A sheet of LiBr (+1.6% biaxial strain in its plane) was studied in GGA-PBEsol, where its computed smallest direct gap equals 5.305 eV.
In experiments on unstrained AlLaO3 (R-3c), the band gap is 5.6 eV (single crystal, optical measurement). Within HSE06@PBE, cubic perovskite AlLaO3 ([001] axis strained uniaxially by +3%) is found to have a computed smallest direct gap of 5.005 eV.
Within GGA-PBEsol, SnHfPb2O6 (P4/mmm) (4 GPa) is found to have a computed smallest direct gap of 2.463 eV.
BaCaZr2O6 (Cmmm) was studied in GGA-PBE, where its computed smallest direct gap equals 3.338 eV.
In3Al3Sc2O12 (R3) was studied in GGA-PBEsol, where its computed smallest direct gap equals 3.111 eV.
Experiment gives SiC (cubic, F-43m) a smallest direct gap of 6.0 eV (300 K). moissanite-6H (SiC) (input structure: variant 2 in space group P63mc) was studied in HSE03, where its computed smallest direct gap equals 3.914 eV.
Cs2FI (R-3m) (6 GPa) was studied in GGA-PBEsol, where its computed smallest direct gap equals 3.539 eV.
Experimentally, MgZnO2 (alloy, P63mc) has a band gap of 4.5 eV (film). MgZnO2 (P3m1) was studied in GW (G₀W₀@PBEsol), where its computed smallest direct gap equals 3.589 eV.
Li2TaNbO6 (R-3) (+2% uniaxial strain along [1-100]) was studied in HSE06@PBE, where its computed smallest direct gap equals 4.860 eV.
Zr2PbBaO6 (Pmm2) ([010] axis strained by +1%, remaining dimensions unchanged) was studied in HSE06@PBE, where its computed smallest direct gap equals 4.936 eV.
Within HSE, a sheet of InSbSTe2 is found to have a computed smallest direct gap of 1.468 eV.
ordered Ge0.25Si0.75O2 (Cmmm) ([010] axis strained uniaxially by -2.25%) was studied in HSE06+D3(BJ), where its computed smallest direct gap equals 5.827 eV.
As measured, AlAs (F-43m) has a smallest direct gap of 3.1 eV (zincblende, low temperature). Within GW (G₀W₀@PBE), AlAs is found to have a computed smallest direct gap of 2.483 eV.
As measured, unstrained GaN (zincblende, F-43m) has a band gap of 3.3 eV (0 K, direct). zinc-blende GaN (F-43m) (+3% uniaxial strain along [111]) was studied in GW (G₀W₀@PBE), where its computed smallest direct gap equals 2.292 eV.
Within LAK, MoW3S2Se6 (P3m1) ([1-100] axis strained uniaxially by -3%) is found to have a computed smallest direct gap of 1.243 eV.
Within DFT-LDA, MoSSe (P6_3mc) ([1-100] axis strained by +1.6%, remaining dimensions unchanged) is found to have a computed smallest direct gap of 1.557 eV.